Compound & Space group & Method & Cell volume per atom [A^3/atom] & observed \\
\hline
NaLi$_2$SbCl$_6$ & R3 & r²SCAN & 23.3 & - \\
SrCa$_2$CrF$_8$ & Pmmm & r²SCAN+U & 13.7 & - \\
LaIBr$_2$ & Cmcm & r²SCAN+rVV10 & 32.4 & - \\
Hf$_2$RuPdBi$_2$ & I$\bar{4}$2d & r²SCAN & 22.0 & - \\
Ca$_3$Cu$_4$Si$_4$ & Immm & r²SCAN & 18.1 & - \\
Cs$_2$BaCeSe$_4$ & P2/m & r²SCAN+rVV10 & 36.7 & - \\
Mg$_5$MnI$_{12}$ & C2/m & r²SCAN+U+rVV10 & 34.3 & - \\
KBa$_2$PaSe$_5$ & Immm & r²SCAN+rVV10 & 36.0 & - \\
Cs$_4$U$_3$NpS$_{12}$ & Im$\bar{3}$m & r²SCAN+rVV10 & 28.5 & - \\
Y$_3$Zr$_3$NiTe$_2$ & P$\bar{6}$2m & r²SCAN & 24.2 & - \\
Bi$_2$InS$_4$F & C2/m & r²SCAN & 23.4 & - \\
BaZnBe$_2$F$_8$ & C2/m & r²SCAN & 13.5 & - \\
YMgAg & Pnma & r²SCAN & 23.4 & YMgAg (P-62m): volume = 23.37 Å³/atom (diffraction) \\
BaCoGe & Cmme & r²SCAN+rVV10 & 27.8 & - \\
BaMg$_2$BiSb & P3m1 & r²SCAN+rVV10 & 33.0 & - \\
C$_{10}$H$_{12}$N$_4$O$_5$S & P1 & r²SCAN+rVV10 & 9.1 & volume = 9.57 Å³/atom (293 K, diffraction) \\
FeCoGa & P$\bar{3}$m1 & r²SCAN & 12.0 & - \\
LiCo$_2$Ge & Fm$\bar{3}$m & r²SCAN & 10.8 & volume = 11.41 Å³/atom (diffraction) \\
Ba$_2$ZnPuS$_5$ & Cmc2$_1$ & r²SCAN+rVV10 & 25.8 & - \\
Sr$_2$MgCu$_4$Ga$_3$ & P$\bar{4}$m2 & r²SCAN & 19.4 & - \\
Y$_5$Al$_3$ & I4/mcm & r²SCAN & 26.4 & - \\
CdCr$_2$Se$_3$S & Imm2 & r²SCAN & 21.7 & - \\
KLiCo2Cl6 & C2/c & r²SCAN+U+rVV10 & 24.1 & - \\
Ni$_2$MnAl & P4/mmm & r²SCAN & 12.0 & - \\
La$_3$Pd$_6$Zn$_2$ & Im$\bar{3}$m & r²SCAN & 20.5 & - \\
CaAc$_2$PtO$_6$ & P2$_1$/c & r²SCAN & 14.4 & - \\
BaSiP$_2$ & I$\bar{4}$2d & r²SCAN+rVV10 & 24.4 & - \\
PbCdZnF6 & P-31c & r²SCAN & 15.6 & - \\
La$_3$Al$_4$Ge$_2$ & C2/m & r²SCAN & 24.3 & - \\
Rb₃Pb₂USe₆ & C2/m & r²SCAN+rVV10 & 32.1 & - \\
MoP$_2$O$_7$ & P2$_1$/c & r²SCAN+U & 13.8 & MoP2O7 (Pa-3): volume = 12.53 Å³/atom (diffraction) \\
KIrTeO$_6$ & Imma & r²SCAN & 14.2 & - \\